First-principles data

formula	symmetry	case	theory	calculated minimum direct energy gap [eV]	experiment
GaB2N2P	P3m1	at a pressure of 12 GPa	HSE06@PBE	1.854	-
BaSrTi2O6	P4/mmm	-	HSEsol	3.151	BaSrTi2O6 (alloy, Pm-3m): smallest direct gap = 3.96 eV (film, optical transmittance)
InGa3S4	P3m1	-	HSE06@PBE	2.061	-
In2TeS	Fmmm	(100) in-plane biaxial strain of +2%, no out-of-plane cell relaxation	PBE	0.163	-
Zn5Se4Te	I-4m2	-	AM05	1.189	-
Sr2HfZrO6	P4mm	-	PBE	3.632	-
Mg3Ti2O7	Cmc21	-	PBEsol	2.894	-
Pb2SnTiO6	R3m	-	HSE06	4.078	-
GaTe	-	two-dimensional structure, with the lattice vectors of GaSe	LDA	2.543	-
InGa7PAs7	Cm	-	HSE06	0.906	-
Hf2ZrS3Se3	P3m1	biaxially strained by -1.5% in the (0001) plane	r2SCANh	1.798	-
rock-salt AgBr	Fm-3m	-	PBE	2.522	AgBr (phase not stated): smallest direct gap = 4.44 eV (4.2 K, exciton peak plus binding energy, optical absorption)